Within DFT-LDA, BaMg2Au2 in I4/mmm (+1.5% uniaxial strain along [001]) is found to have a volume of 23.8 Å³/atom.

orthorhombic Nb2WMo4 in Fmm2 (+3.6% uniaxial strain along [010]) was studied in PET-OMAD-S (machine-learned potential), where its volume equals 16.1 Å³/atom.

Within DFT (PBEsol), CdGeP2 chalcopyrite (+3% biaxial strain in the (001) plane) is found to have a volume of 22.7 Å³/atom. Experimentally, unstrained CdGeP2 (I-42d) has a volume of 22.15 Å³/atom (diffraction).

HgZn6Te7 in R3m was studied in HSE06 hybrid DFT, where its volume equals 29.8 Å³/atom.

rhombohedral LaCuO3 (+2% uniaxial strain along [11-20]) was studied in r2SCAN meta-GGA, where its volume equals 11.5 Å³/atom. When unstrained LaCuO3 (R-3c) is measured, the volume is 11.54 Å³/atom (diffraction).

CuHg2AlSe4 in Cm (-1% uniaxial strain along [001]) was studied in DFT (PBEsol), where its volume equals 24.8 Å³/atom.

Rh3NiGa2 in P-3m1 was studied in DFT (PBEsol), where its volume equals 13.0 Å³/atom.

C6H8N8O8 in C2/m (at 4.5 GPa) was studied in rVV10, where its volume equals 8.3 Å³/atom. In experiments on C6H8N8O8 (C2/m) at ambient pressure, the volume is 9.69 Å³/atom (294 K, diffraction).

Within MACE-MPA-0 (machine-learned potential), hexagonal Nb3PbO6 in P6_322 is found to have a volume of 14.6 Å³/atom.

Within SevenNet-l3i5 (machine-learned potential), rhombohedral TiInBr6 in R-3 is found to have a volume of 30.1 Å³/atom.

monoclinic Pb2CdSn3S6 in C2/m was studied in WC, where its volume equals 24.3 Å³/atom.

Within r2SCAN meta-GGA, Zr4PtCu in I422 (-1% biaxial strain in the (100) plane) is found to have a volume of 19.5 Å³/atom.

Within r2SCAN meta-GGA, monoclinic TaNiPt in C2/m (+3% biaxial strain in the (001) plane) is found to have a volume of 15.2 Å³/atom.

CdGeN2 in I-42d was studied in vdW-DF-C09, where its volume equals 13.3 Å³/atom.

tetragonal ZnCu2Al3 in P4/mmm was studied in OFR2, where its volume equals 13.8 Å³/atom.

Within r2SCAN meta-GGA, tetragonal YIn2AlN4 in P4/mmm is found to have a volume of 12.4 Å³/atom.

Within HSE06 hybrid DFT, V2Cr4C3N3 in P3m1 is found to have a volume of 8.1 Å³/atom.

TaMnIr6 in P4/mmm (spins parallel) was studied in r2SCAN meta-GGA, where its volume equals 14.5 Å³/atom.

Within r2SCAN meta-GGA, orthorhombic Cs2TlAs in Amm2 is found to have a volume of 44.5 Å³/atom.

C10H12N2 in P21/c (at 0.5 GPa) was studied in rVV10, where its volume equals 8.2 Å³/atom. In the lab, C10H12N2 (P21/c) at ambient pressure shows a volume of 9.28 Å³/atom (298 K, diffraction).

Within DFT (PBEsol), orthorhombic Ag2S3 in Immm is found to have a volume of 18.5 Å³/atom.

rhombohedral LaLuAsBi in R3m was studied in MACE-MPA-0 (machine-learned potential), where its volume equals 29.6 Å³/atom.

Within rVV10, C5H5BO4 in P21/c (-1.2% biaxial strain in the (001) plane) is found to have a volume of 9.4 Å³/atom. As measured, unstrained C5H5BO4 (P21/c) has a volume of 9.85 Å³/atom (100 K, diffraction).

Sn2C3 in R3m (at 2 GPa) was studied in r2SCAN meta-GGA, where its volume equals 14.1 Å³/atom.

As2O2Te in I4/mmm was studied in SevenNet-0 (machine-learned potential) (remark: doubtful: it relaxed to a cell whose proportions differ from the given one's by over 8%), where its volume equals 18.3 Å³/atom.

Ga7NP6 in I-4m2 was studied in r2SCAN meta-GGA, where its volume equals 18.8 Å³/atom.

Within MACE-MPA-0 (machine-learned potential), rhombohedral Ni3Al4 in R-3m is found to have a volume of 14.8 Å³/atom.

BaTiO3 in Amm2 was studied in PBEsol+D3(BJ)-ATM, where its volume equals 12.4 Å³/atom. Experimentally, it has a volume of 12.85 Å³/atom (diffraction).

Within DFT (PBEsol), orthorhombic BiInO3 in Pna2_1 (-0.8% uniaxial strain along [010]) is found to have a volume of 13.9 Å³/atom. In experiments on unstrained BiInO3 (Pna21), the volume is 13.99 Å³/atom (diffraction).

Within CHGNet 0.3.0 (machine-learned potential), monoclinic Mo2As3 in C2/m (+2% uniaxial strain along [001]) is found to have a volume of 17.7 Å³/atom.

Within HSE06 hybrid DFT, PbGeSeO6 in P312 (-1.5% uniaxial strain along [0001]) is found to have a volume of 12.7 Å³/atom.

CaPt2Au4 in I4/mmm (+1.2% uniaxial strain along [110]) was studied in PET-OMat-S (machine-learned potential), where its volume equals 19.1 Å³/atom.